Formula & Space group & Case & Method & Remark & Result & measured \\
\hline
Ta & Im-3m & at 3 GPa & revPBE & - & volume 18 Å³/atom & Ta (Im-3m) at ambient pressure: volume = 18.01 Å³/atom (diffraction) \\
TiCoSi & P-62m & ε_[1-100] = -2%, uniaxial & DFT-PBE & - & density of states within about 0.2 eV of the Fermi level 0.711 states/eV per atom; energy relative to the unstrained cell 4.034 meV/atom; uniaxial stress, positive in tension -4.976 GPa & - \\
Sb2SeTe2 & - & sheet, +3.6% biaxial strain in its plane & PET-OMat-S (machine-learned potential) & - & lowest optical phonon at the zone centre (negative if imaginary) 44.64 cm⁻¹ & - \\
CuIn & P-3m1 & lattice fixed to that of AuIn & DFT-r2SCAN & doubtful & mean Fermi velocity 8.957 10⁵ m/s & - \\
MnFeCo & I4mm & ε_[100] = +2%, uniaxial & LAK & - & density of states within about 0.2 eV of the Fermi level 0.500 states/eV per atom; mean Fermi velocity 4.037 10⁵ m/s; spin polarisation near the Fermi level -32.03 %; largest spin moment on one atom 3.182 μB & - \\
cubic CsPbCl3 & Pm-3m & - & RPBE & - & elastic constant C44 5.72 GPa; Poisson's ratio (Hill average) 0.296; longitudinal speed of sound in a polycrystal 2.850 km/s; transverse speed of sound in a polycrystal 1.533 km/s; elastic Debye temperature 148.9 K & C44 = 5.04 GPa (by ultrasound), Poisson's ratio = 0.373 (cubic perovskite, 323 K, Hill average of single-crystal constants, pulse ultrasonic elastic constants), longitudinal speed of sound = 2.594 km/s (cubic perovskite, 323 K, isotropic Hill average from single-crystal constants, pulse ultrasonic elastic constants), transverse speed of sound = 1.166 km/s (cubic perovskite, 323 K, isotropic Hill average from single-crystal constants, pulse ultrasonic elastic constants), Debye temperature = 119 K (cubic perovskite, single crystal, 323 K, from elastic constants, isotropic Hill average from single-crystal elastic constants, ultrasonic pulse) \\
TaVNb2S10 & Cm & - & PET-OMAD-S (machine-learned potential) & - & lowest optical phonon at the zone centre (negative if imaginary) -101.3 cm⁻¹ & - \\
Pb3Sn2Se2Te3 & I4mm & ε_[110] = +3%, uniaxial & DFT-PBE & - & lattice constant a 4.572 Å; lattice constant c 32.02 Å; density 6.949 g/cm³; mean distance to the nearest neighbour 3.037 Å; shortest distance from Sn to its first shell of neighbours 3.042 Å; longest distance from Sn to its first shell of neighbours 3.344 Å & - \\
GaAlSbBi & P3m1 & (0001) biaxial strain, ε = +0.75% & PET-OMat-S (machine-learned potential) & - & energy relative to the unstrained cell 1.022 meV/atom; mean in-plane stress, positive in tension 0.676 GPa & - \\
MnFe2Ni3 & Pmma & ε_[001] = -1.5%, uniaxial & DFT-PBE & - & magnetic moment 1.7 μB/atom & - \\
Cd7S3Se2Te2 & Imm2 & (010) biaxial strain, ε = +0.5% & Stillinger-Weber (force field) & - & energy relative to the unstrained cell 0.446 meV/atom; mean in-plane stress, positive in tension 0.506 GPa & - \\
MnZnTe2 & P-4m2 & +0.75% biaxial strain in the (001) plane & DFT-PBEsol & - & largest spin moment on one atom 4.014 μB; energy relative to the unstrained cell 0.431 meV/atom; mean in-plane stress, positive in tension 0.330 GPa & - \\
Ir2Pd3 & Immm & - & DFT-PBE & - & density of states within about 0.2 eV of the Fermi level 1.336 states/eV per atom & - \\
ordered ScTa0.5Nb0.5O4 & I-4 & (001) biaxial strain, ε = -3% & DFT-PBEsol & - & energy relative to the unstrained cell 29.52 meV/atom; mean in-plane stress, positive in tension -15.45 GPa & - \\
ScZnAlO4 & R3m & -1% biaxial strain in the (0001) plane & DFT-PBEsol & - & lattice constant a 3.182 Å; lattice constant c 25.44 Å; density 4.495 g/cm³; mean distance to the nearest neighbour 1.920 Å; shortest distance from O to its first shell of neighbours 1.837 Å; longest distance from O to its first shell of neighbours 2.114 Å & - \\
ordered Hf0.5Zr0.5SiO4 & I-4m2 & +1.6% (001) biaxial strain, out-of-plane dimension fixed & PBE0@PBE & - & calculated band gap 7.4 eV & - \\